Calculated properties

francium lithium cerium bromide Fr2LiCeBr6 (Fm-3m, #225)
functional: r²SCAN+U
electron density of states mass: 19 m_e
effective density of conduction states at 300 K: 2e+21 per cm³
distance to the next conduction band of its spin: 0.00 eV
distance to the conduction bottom of the other spin: 0.89 eV
hole density of states mass: 22 m_e
effective density of valence states at 300 K: 2.7e+21 per cm³

thallium strontium chloride Tl4SrCl6 (R-3c, #167)
functional: r²SCAN+rVV10
mean Bader charge (Tl): 0.74 e
mean Bader charge (Sr): 1.59 e
mean Bader charge (Cl): -0.76 e

Y6RhAu5 intermetallic (Immm, #71)
functional: DFT (r2SCAN)
interband ε2 (0.5 eV): 70
interband ε2 (0.75 eV): 31
interband ε2 (1 eV): 18
interband ε2 (1.25 eV): 10
interband ε2 (1.5 eV): 6.6
interband ε2 (2 eV): 5.3

MgSbS2Cl (C2/m, #12)
functional: r²SCAN+rVV10
energy above hull: 7 meV/atom
cohesive energy: 3.59 eV/atom
density: 3.66 g/cm³
formation energy with spin-orbit coupling: -1.170 eV/atom

ordered LaTe0.5S0.5 (R-3m, #166)
functional: r²SCAN+rVV10
shear modulus: 35.7 GPa
Young's modulus: 91.7 GPa
Poisson ratio: 0.28
density: 6.19 g/cm³
hydrostatic bulk modulus: 70.9 GPa
universal anisotropy index: 2.4

Sr4SbAsO (I4mm, #107)
functional: r²SCAN+rVV10
hole mass (in the ab plane): 0.35 m_e
hole mass (along c): 11 m_e

NiAgZn2 (P4/mmm)
functional: DFT (r2SCAN)
reflectance (450 nm): 42 %
reflectance (550 nm): 53 %
reflectance (633 nm): 68 %
reflectance (650 nm): 69 %

θ-copper dialuminide
functional: DFT (r2SCAN)
reflectance (450 nm): 76 %
reflectance (550 nm): 73 %
reflectance (633 nm): 67 %
reflectance (650 nm): 66 %

Bi3SbS6 (Cmc2_1, #36)
functional: r²SCAN+rVV10
energy above hull: 92 meV/atom
cohesive energy: 3.22 eV/atom
density: 5.96 g/cm³
formation energy with spin-orbit coupling: -0.228 eV/atom

indium tin telluride InSn2Te3 (Immm, #71)
functional: r²SCAN+rVV10
states at the Fermi level: 0.37 per eV per atom

cesium rubidium molybdenum fluoride CsRb2MoF6 (P2_1/c, #14)
functional: r²SCAN+U
site moments (Mo): 1.76 μB

C2H6MnO6P2 (P-1)
functional: r²SCAN+rVV10
electrons per atom (filled shells, P 3p): 1.2
band centre from the valence band top (filled shells, P 3p): -6.98 eV
electrons per atom (filled shells, O 2p): 5.0
band centre from the valence band top (filled shells, O 2p): -5.00 eV

calcium magnesium palladium silicide Ca2MgPd4Si3 (P-4m2, #115)
functional: DFT (r2SCAN)
mean Bader basin volume (Ca): 13.5 Å³
mean Bader basin volume (Mg): 6.1 Å³
mean Bader basin volume (Pd): 23.7 Å³
mean Bader basin volume (Si): 17.6 Å³

La2Pt2Ga intermetallic (C2/c, #15)
functional: DFT (r2SCAN)
resistivity times mean free path along worst axis: 26.0 ×10⁻¹⁶ Ω m²

thallium tungsten fluoride Tl3WF7 (R3m, #160)
functional: r²SCAN+U
formation energy: -2.34 eV per atom

Bi2Cu5B4O14 (P-1, #2)
functional: r²SCAN+U
field gradient Vzz (Bi): -67.8 ×10²¹ V/m²
field gradient's asymmetry (Bi): 0.20
quadrupole coupling size (Bi): 692 MHz
highest NQR line (Bi): 115 MHz

Ru2NbAl (P4/mmm)
functional: DFT (r2SCAN)
volume: 14.6 Å³ per atom
measured: Ru2NbAl (Fm-3m): volume 14.43 Å³/atom (diffraction)

HfNi3Ga2 (P63/mmc)
functional: DFT (r2SCAN)
unscreened plasma energy of free electrons: 4.05 eV
least unscreened plasma energy over polarisations: 2.86 eV
lowest plasmon: 14.99 eV
sunlight absorbed by an opaque piece: 44 %
daylight through a 10 nm film: 27 %
width of hyperbolic range: 0.00 eV

FrTa(PO4)2 (C2/m, #12)
functional: DFT (r2SCAN)
volume: 17.4 Å³ per atom

rubidium sodium copper chloride Rb3NaCu2Cl8 (C2/m, #12)
functional: hybrid DFT (HSE06)
calculated least direct gap: 2.33 eV

Zn3V2TeO10 (P2_1/c, #14)
functional: DFT (r2SCAN)
bulk modulus: 70 GPa

ruthenium antimonide RuSb (Pnma, #62)
functional: DFT (r2SCAN)
states at the Fermi level: 0.94 per eV per atom

Mn5Sn intermetallic (Cmmm, #65)
functional: DFT (r2SCAN)
elastic constant (C11): 128 GPa
elastic constant (C12): 64.0 GPa
elastic constant (C13): 41.1 GPa
elastic constant (C22): 98.3 GPa
elastic constant (C23): 65.7 GPa
elastic constant (C33): 126 GPa

NaLiFe(PO4)F (Pnma, #62)
functional: r²SCAN+U
mean Bader charge (Na): 0.89 e
mean Bader charge (Li): 0.91 e
mean Bader charge (Fe): 1.54 e
mean Bader charge (P): 3.87 e
mean Bader charge (O): -1.59 e
mean Bader charge (F): -0.86 e

strontium platinum bismuth arsenide Sr2Pt4BiAs3 (P-4m2, #115)
functional: DFT (r2SCAN)
colour CIELAB (L*): 74
colour CIELAB (a*): 0.00
colour CIELAB (b*): 12
colour CIELAB (C*): 12

YMg2Rh intermetallic (Cmcm, #63)
functional: DFT (r2SCAN)
states at the Fermi level per eV per atom of its element (Y 4d): 0.96
states at the Fermi level per eV per atom of its element (Rh 4d): 0.42

barium bismuth nitride Ba7Bi3N2 (Cmmm, #65)
functional: r²SCAN+rVV10
states at Fermi level with spin-orbit coupling: 0.33 per eV per atom

cesium copper mercury chloride CsCuHg2Cl8 (P-1, #2)
functional: r²SCAN+rVV10
electrons per atom (filled shells, Cl 3p): 5.5
band centre from the valence band top (filled shells, Cl 3p): -1.87 eV

Cu2Ag5Au5 intermetallic (C2/m, #12)
functional: DFT (r2SCAN)
mean Bader basin volume (Cu): 12.4 Å³
mean Bader basin volume (Ag): 15.8 Å³
mean Bader basin volume (Au): 18.8 Å³

Nb2Ni2Ru intermetallic (P4/mbm, #127)
functional: DFT (r2SCAN)
bulk modulus: 237 GPa

Cu2Mn(PO4)2 (P1, #1)
functional: r²SCAN+U
nearest neighbours (P–O): 1.51 Å
nearest neighbours (Cu–O): 1.91 Å
nearest neighbours (Mn–O): 2.08 Å

AgTeSe (P1, #1)
functional: r²SCAN+rVV10
hole density of states mass: 1.5 m_e
effective density of valence states at 300 K: 4.6e+19 per cm³
distance to the next valence band: 0.40 eV